First-principles data

trigonal GaAl₂N₃ (P3m1, No. 156), carbon substitutional on nitrogen (CN) (site 2 of 6), x_C = 16.7%
functional: PBEsol
remark: doubtful
total magnetic moment per cell: 0.210 μB
maximum spin magnetic moment on a single atom: 0.120 μB

In2GaP2Bi (P3m1), Ge substituting for Bi, 1 in 4
functional: LAK
electronic DOS in a window of about ±0.4 eV centered on the Fermi energy: 0.098 states/eV per atom

cubic SrMg (Pm3̄m, No. 221), (110)-oriented surface, film thickness 8.9 Å
functional: PET-OMAD-S (machine-learned potential)
surface energy γ: 0.41 J m-2

orthorhombic WReO₆ (Pmma, No. 51), fluorine substitutional on oxygen (FO) (site 5 of 5), substituted fraction x = 1/24
functional: r2SCAN
remark: doubtful: it includes the strain energy of another functional's geometry
substitutional energy: -1.63 eV

trigonal In₂Ga₂Se₃Te (P3m1, No. 156)
functional: PBE+D3(BJ)
B_0: 27 GPa

rhombohedral PbSnSSe (R3m, No. 160), (112̄0)-oriented surface, film thickness 8.4 Å
functional: PBE0@PBE
computed smallest direct gap: 2.159 eV

orthorhombic ZrTiH₂ (Pmmm, No. 47), tungsten substitutional on titanium (WTi), substituted fraction x = 1/8
functional: r2SCAN
electronic DOS in a window of about ±0.4 eV centered on the Fermi energy: 0.535 states/eV per atom

TaNbCN (R3m), neutral O interstitial, 28-atom cell
functional: LDA
maximum host-atom displacement: 0.319 angstrom

SnGeSe₄, 2D sheet
functional: PBE+D3(BJ)
E_vac − E_VBM: 5.72 eV

LuYPCl (R3m), (11-20) surface, 7.8 Å film
functional: PBEsol
mean nearest-neighbour distance: 2.661 angstrom
slab thickness d between the centres of the outermost atoms: 6.144 angstrom
minimum nearest-neighbour distance: 2.595 angstrom

tetragonal LiZn (P4/mmm, No. 123)
functional: PBEsol
electronic DOS in a window of about ±0.4 eV centered on the Fermi energy: 0.308 states/eV per atom

hexagonal Mg₁₇La₂ (P6₃/mmc, No. 194), zinc substitutional on magnesium (ZnMg) (12-fold site), substituted fraction x = 1/34
functional: PET-OMAD-S (machine-learned potential)
substitutional energy: -0.12 eV

tetragonal In (I4/mmm, No. 139), (001)-oriented surface, film thickness 9.1 Å
functional: optB88-vdW
computed band gap: 0.00 eV
lab value: bulk In (I4/mmm): band gap 0 eV (a metal, no gap)

monoclinic Ga₅P₄As (Cm, No. 8), (010)-oriented surface, film thickness 3.9 Å
functional: SevenNet-l3i5 (machine-learned potential)
surface energy γ: 0.55 J m-2

trigonal B₂AsSb (P3m1, No. 156)
functional: PBE
lattice parameter a: 3.560 angstrom
c lattice constant: 5.893 angstrom
mass per unit volume: 5.604 g/cc
mean nearest-neighbour distance: 2.139 angstrom
As–neighbour distance averaged over the 4 closest atoms: 2.144 angstrom

cubic VCoSi (F4̄3m, No. 216)
functional: PBEsol
remark: doubtful: it includes the strain energy of another functional's geometry
formation energy: -0.59 eV/atom